Ta3CN2(010) slab (No. 38), 9.0 Å film; DFT (r2SCAN); mean nearest-neighbor separation 2.037 Å; separation of the film's two opposite outermost atomic planes 8.124 Å; smallest interatomic separation 1.958 Å
zinc blende CdS(110) slab, 8.4 Å film; DFT-LDA; calculated band-gap energy 1.46 eV [measured: bulk CdS (sphalerite, F-43m): band gap = 2.42 eV (298 K)]
Cu4IBr3 (No. 215); DFT (PBEsol); density ρ 5.621 g/cm^3; mean nearest-neighbor separation 2.449 Å; cell length a 5.681 Å; mean nearest-neighbour (NN) distance of iodine for a coordination number of 4 2.530 Å; mean nearest-neighbour (NN) distance of bromine for a coordination number of 4 2.438 Å
WS2 (P63/mmc), sheet, 5 layers; rVV10; conduction band minimum below the vacuum level 4.23 eV [measured: WS2 (R3m): electron affinity = 3.62 eV (film, 1 layer, inverse photoemission with UPS)]
HfCu2P2(10-11) slab (No. 164), 8.6 Å film; RPBE; density of states N(E) averaged over approximately E_F ± 0.2 eV 0.429 states/eV per atom
TaPO5 (No. 129); WC; atomic volume 11.8 Å³ per atom [measured: TaPO5 (P21/c): volume = 14.08 Å³/atom (diffraction)]
orthorhombic perovskite NaSbO3; DFT (r2SCAN); atomic volume 11.3 Å³ per atom [measured: volume = 11.21 Å³/atom (diffraction)]
wurtzite GaAs(10-10) slab (No. 186), 10.4 Å film; DFT (PBEsol); VBM depth below vacuum 4.93 eV [measured: GaAs (F-43m): ionisation energy = 5.4 eV (clean surface prepared in UHV, approximate)]